Calculated properties

We ran rMS-RPBEl on Be2PN3 [Cmc21, No. 36] and found that its theoretical smallest direct gap is 5.436 eV. We ran hybrid DFT (HSE06) on InAlMo2O8 [P-3m1, No. 164] and found that its theoretical smallest direct gap is 4.179 eV. In the lab, InS (Pnnm) shows a smallest direct gap of 2.45 eV (single crystal, 290 K, electroreflectance). When indium(II) sulfide [Pnnm, No. 58] is calculated with hybrid DFT (HSE06), the theoretical smallest direct gap is 2.563 eV. As measured, unstrained BeO (P63mc) has a band gap of 10.5 eV (300 K, average over anisotropy). We ran DFT (PBEsol) on β-beryllium monoxide ((001) plane strained biaxially by +1.2%) and found that its theoretical smallest direct gap is 6.983 eV.